compound; symmetry; system; method; remark; result; observed
hexagonal barium bromide; -; -; GGA-PBEsol; -; cell volume per atom 32 Å³/atom; BaBr2 (Pnma): volume = 33.90 Å³/atom (diffraction)
MnCd₃O₄; P4/mmm, tetragonal; -; MACE-MPA-0 (machine-learned potential); -; cell volume per atom 13 Å³/atom; -
Pb₂ZrNbO₆; R3m, rhombohedral; -; SevenNet-0 (machine-learned potential); -; lowest optical-branch frequency at the BZ center (negative for an imaginary mode) -49.66 cm-1; -
ScCuMn₂S₄; P4/mmm, tetragonal; at 2 gigapascals; GGA-PBE; -; cell volume per atom 16 Å³/atom; -
LiCaLaHf₃O₉; P3m1, trigonal; -; GGA-PBE; -; harmonic mean of the directional hole effective masses 1.642 m_e; -
Hg2SSe; P-4m2; on the lattice of Cd2SSe; GGA-PBE; doubtful: the k-mesh, or the interpolation on it, may be too coarse; "G_Hill 11.51 GPa; modulus of elasticity (Hill average) 32.27 GPa; elastic constant C11 76.87 GPa; elastic constant C12 36.87 GPa; elastic constant C13 50.12 GPa; elastic constant C33 63.13 GPa"; -
Zr2Co2AsSb; R3m; -; GGA-PBE; -; formation enthalpy -0.8 eV atom⁻¹; -
ordered Mg₀.₅Cd₀.₅S; R3m, rhombohedral; under biaxial strain of -1.5% in the (101̄0) plane; HSE06@PBE; -; computed band-gap energy 2.9 eV; -
beta-magnesium arsenide; P3̄m1, trigonal; +2% equibiaxial strain in (101̄0), other strain components zero; GGA-PBEsol; -; lowest optical-branch frequency at the BZ center (negative for an imaginary mode) 103.3 cm-1; -
ordered Ge₀.₂Si₀.₈; R3̄m, rhombohedral; -; GFN1-xTB (tight binding); -; elastic constant C44 38.51 GPa; -
alpha-cobalt; P6₃/mmc, hexagonal; -; GGA-PBEsol; -; "ρ_calc 9.472 g/cc; average nearest-neighbor distance 2.435 angstrom; cell length a 2.454 angstrom; unit-cell parameter c 3.961 angstrom; ⟨d_NN⟩ (Co site, 12-fold coordination) 2.445 angstrom"; density = 8.86 g/cm³ (hexagonal, single crystal, 298 K), a = 2.507, c = 4.069 Å (α, hP2, 298 K)
MgCd₂HgSe₄; Pmm2, orthorhombic; uniaxial [010] strain of +1.5%; MACE-MPA-0 (machine-learned potential); -; "energy difference ΔE with respect to the unstrained lattice 0.805 meV atom⁻¹; uniaxial stress (+ tensile, − compressive) 0.578 GPa"; -
CsCl-type cesium hydride; Pm3̄m, cubic; shear strain of +2.25% between the [110] and [001] directions; PBE+D3(BJ); doubtful; electron effective mass m* 0.39 m_e; -
ScGe2SbTe5; P3m1; +1% biaxial strain in the (0001) plane; PBE0; -; computed band-gap energy 1.2 eV; -
AlB5As6; P-6m2; -; PBE+D3(BJ); -; cell volume per atom 19 Å³/atom; -
Zn₂As₃I; C2/c, monoclinic; -; GLLB-SC; -; computed E_g^dir 1.799 eV; -
beta-nickel monoaluminide; -; uniaxial [111] strain of -2%; DFT-LDA; without LO-TO splitting; top zone-centre optical mode 351 cm-1; -
GeSiO4; P21; +3% uniaxial strain along [100], other dimensions held; SevenNet-l3i5 (machine-learned potential); -; "energy difference ΔE with respect to the unstrained lattice 2.256 meV atom⁻¹; uniaxial stress (+ tensile, − compressive) 1.536 GPa"; -
BaPbZr₂O₆; P4/mmm, tetragonal; uniaxial [110] strain of -3%; revPBE; -; "harmonic mean of the directional hole effective masses 1.587 m_e; energy difference ΔE with respect to the unstrained lattice 8.944 meV atom⁻¹; uniaxial stress (+ tensile, − compressive) -6.277 GPa"; -
InAl₅Sb₆; Pmm2, orthorhombic; -; PET-MAD-S 1.6 (machine-learned potential); -; "G_Hill 25.04 GPa; modulus of elasticity (Hill average) 64.25 GPa; isotropic Poisson ratio (VRH) 0.283; Vickers hardness predicted by an empirical model 3.781 GPa; polycrystalline longitudinal elastic wave velocity v_l 4.304 km/s; polycrystalline transverse sound velocity 2.368 km/s"; -
ScVAs₃I₃; Pm, monoclinic; under biaxial strain of +1.2% in the (001) plane; PBE+D3(BJ); -; "longest V–neighbour distance in the first coordination sphere 3.005 angstrom; out-of-plane strain normal to (001) -1.065 %"; -
EuCuP; P6₃/mmc, hexagonal; -; GGA-PBE; -; computed band-gap energy 0.0 eV; -
Li₂MgNb₂O₇; I4/mmm, tetragonal; -; r²SCAN+rVV10; -; computed band-gap energy 2.0 eV; -
A15 triniobium aluminide; Pm3̄n, cubic; -; PET-OMAD-S (machine-learned potential); -; "polycrystalline longitudinal elastic wave velocity v_l 5.160 km/s; polycrystalline transverse sound velocity 2.448 km/s; Debye temperature Θ_D from the average sound velocity 318.7 K"; longitudinal speed of sound = 5.76 km/s (polycrystal, 300 K), Debye temperature = 272 K (calorimetric, low-temperature specific heat)
spinel NiFeAlO₄; Imma, orthorhombic; -; PBE+U; -; magnetic moment 0.4 μB per atom; NiFeAlO4 (spinel, Fd-3m): saturation moment per atom = 0.06 μB (quenched, at absolute zero)
beta-NaFeO2-type zinc germanium nitride; -; under biaxial strain of +4.5% in the (001) plane; PBE+D3+U; -; "energy difference ΔE with respect to the unstrained lattice 47.53 meV atom⁻¹; direction-averaged in-plane stress σ_ip (positive for tension) 14.33 GPa"; -
KCdSb; P4/nmm, tetragonal; -; GGA-PBE; -; cell volume per atom 33 Å³/atom; -
PbSi₃C₄; Amm2, orthorhombic; Imm2-ordered; PBE+D3; doubtful: it includes the strain energy of another functional's geometry; formation enthalpy 0.3 eV atom⁻¹; -
dicobalt silicide; Fm3̄m, cubic; spin-unpolarized; revPBE; doubtful; DOS near E_F (about ±0.4 eV) 1.284 states/eV per atom; -
ScTaZnAs; Pmmn, orthorhombic; -; r²SCAN; -; cell volume per atom 19 Å³/atom; -
PbZnSSe; P3m1, trigonal; at 2 gigapascals; GGA-PBE; -; "cell length a 4.060 angstrom; unit-cell parameter c 23.29 angstrom; ρ_calc 5.750 g/cc; average nearest-neighbor distance 2.536 angstrom"; -
CsO3Cl; Pmn21; +4.5% biaxial strain in the (100) plane, other dimensions held; GGA-PBE; -; "average nearest-neighbor distance 1.854 angstrom; minimum distance from Cl to its nearest neighbors 1.510 angstrom; longest Cl–neighbour distance in the first coordination sphere 1.513 angstrom"; -